DFT results

1. trigonal Te (space group P3121), (0001) surface, 7.9 Å film: PBE electron work function 4.60 eV; vs experimental value: Te (P3121): work function 4.7 eV (contact potential)
2. rhombohedral ordered Mg0.75Zn0.25Sn0.5Si0.5O3 (space group R3): rigid-ion Morse (force field) mean atomic volume 10.3 Å^3/atom
3. (001)-oriented rock-salt LaSe surface (space group Fm-3m), film 18.3 angstroms in thickness: PW91 electronic DOS in a window of about ±0.2 eV centered on the Fermi energy 0.603 states/eV per atom
4. VS2 (space group P-3m1), sheet, 2 layers: PBE+D3(BJ) electron work function 5.53 eV
5. InSe, Sn dopant on an In site (SnIn) in a sheet, 1 out of 24: r2SCAN lattice parameter a 4.050 Å, thickness between the outermost atoms 5.404 Å, mean distance between the dopant and its 4 nearest neighbours 2.776 Å, areal strain based on area per atom 0.704 %
6. (110)-oriented orthorhombic SnSeS surface (space group Imma), film 5.4 angstroms in thickness: HSE06@PBE calculated band-gap energy 1.74 eV; vs experimental value: SnSeS (alloy, P-3m1): band gap 1.59 eV (nanostructure, diffuse reflectance)
7. Cd3ZnSe4 (space group Cm), (010) surface, 4.2 Å film: PBEsol average nearest-neighbor distance 2.469 Å, film thickness measured between the outermost atomic centers 3.131 Å, shortest interatomic distance 2.367 Å
8. orthorhombic ordered WGe0.5Si1.5 (space group Cmmm): PBE (remark: doubtful: it includes the strain energy of another functional's geometry) ΔE_f -0.21 eV/atom